1. ordered Hf0.5Ti0.5WO4 in Cmmm: r2SCAN average DOS within approximately ±0.4 eV of the Fermi level 0.392 states/eV per atom
2. CuAuSb2 in P-3m1, (10-10)-oriented surface, 14.8 Å thin film: PBEsol work function Φ 4.42 eV
3. SnZnAsSb in R3m, (11-20)-oriented surface, 6.4 Å thin film: r2SCAN+SOC (remark: doubtful: it includes the strain energy of another functional's geometry) γ_surf 0.56 J m⁻²
4. ordered In0.25Ga0.5Al0.25As in Cm: LDA (remark: doubtful: it includes the strain energy of another functional's geometry) formation energy per atom -0.31 eV atom⁻¹
5. NiCoWMn in Fmmm: MACE-MPA-0 (machine-learned potential) atomic volume 12.3 A^3/atom
6. MoW2Si6 in I4/mmm, (110)-oriented surface, 9.1 Å thin film: PBEsol γ_surf 2.50 J m⁻²
7. ordered Hf0.5Zr0.5SSe in Cm, atomically thin sheet, 3 layers thick: PBE+D3(BJ) avg. NN distance rNN 2.583 Å, separation of the outermost nuclei along the surface normal 14.89 Å, average interlayer spacing 5.919 Å
8. Ta2O5 in Cmmm, N(O) (site 3 of 3), N doping level: 20%: PBE unit cell dimension a 3.851 Å, lattice constant b 13.49 Å, cell length c 3.895 Å, average of the 2 shortest interatomic distances from the doping site 1.967 Å, relative change in mean atomic volume 2.155 %
9. AlZnScO4 in R3m, (11-20)-oriented surface, 6.4 Å thin film: rigid-ion Morse (force field) γ_surf 1.66 J m⁻²
10. ordered Sn0.5Ge0.5 in Pmma, (001)-oriented surface, 18.8-Å-thick slab passivated with hydrogen: PBE+D3(BJ) (remark: doubtful) average DOS within approximately ±0.2 eV of the Fermi level 0.053 states/eV per atom
11. MoSeTe in P-3m1, atomically thin sheet, 1L: PBE (remark: doubtful) IP 5.47 eV
12. PtSnS2Se2 in P3m1: PBE+D3(BJ) calculated HOMO-LUMO energy gap ΔEHL 0.195 eV
13. VHf2Se6 in C2/m, atomically thin sheet, 1L: PBE+D3(BJ) work function Φ 5.42 eV
14. AlAs, (110)-oriented surface, 16.2 Å thin film: r2SCAN+rVV10 electron affinity (EA) 4.31 eV; vs experiment: AlAs (F-43m): electron affinity = 3.5 eV (300 K)
15. WCs2Cl6, (110) surface slab, approximately 7 Å thick, with F on the outermost Cl sites: rev-vdW-DF2 calculated electronic band gap 0.00 eV
16. Th3YN4 in Pm-3m: PBEsol atomic volume 16.3 A^3/atom
17. Nb2CN in R-3m, Zr(Nb), sublattice concentration 1/14: LDA unit cell dimension a 3.120 Å, cell length c 15.29 Å, average of the 6 shortest interatomic distances from the doping site 2.234 Å, relative change in mean atomic volume 0.792 %
18. TiGeSi in C2/c, (010) surface, 12.5 Å film: PBEsol γ_surf 1.71 J m⁻²
19. IrCoPt6Si8 in Cm: PBEsol formation energy per atom -0.75 eV atom⁻¹
20. Ni in Fm-3m, (110) surface, 7.3 Å film: PBE average DOS within approximately ±0.2 eV of the Fermi level 1.742 states/eV per atom, spin polarisation near the Fermi level -82.74 %, maximum local spin moment 0.800 μ_B
21. CuSe2 in Pa-3, (001)-oriented surface, 6.1 Å thin film: LDA average DOS within approximately ±0.2 eV of the Fermi level 0.850 states/eV per atom
22. InS in P63/mmc, atomically thin sheet, 2 layers thick: LDA calculated electronic band gap 1.21 eV; vs experiment: bulk InS (orthorhombic, Pnnm): band gap = 1.9 eV
23. H2Zn4AsPO10 in P1: MACE-MPA-0 (machine-learned potential) bulk elastic modulus 55 GPa
24. ordered Mg0.5Zn0.5O in P3m1, Sn(Zn) (site 2 of 3), sublattice concentration 1/9: PBE+D3(BJ) calculated largest eigenvalue gap in the neighborhood of the Fermi level 1.185 eV, calculated HOMO-LUMO energy gap ΔEHL 1.185 eV; vs experiment: Mg0.5Zn0.5O (alloy, P63mc): band gap = 4.5 eV (film)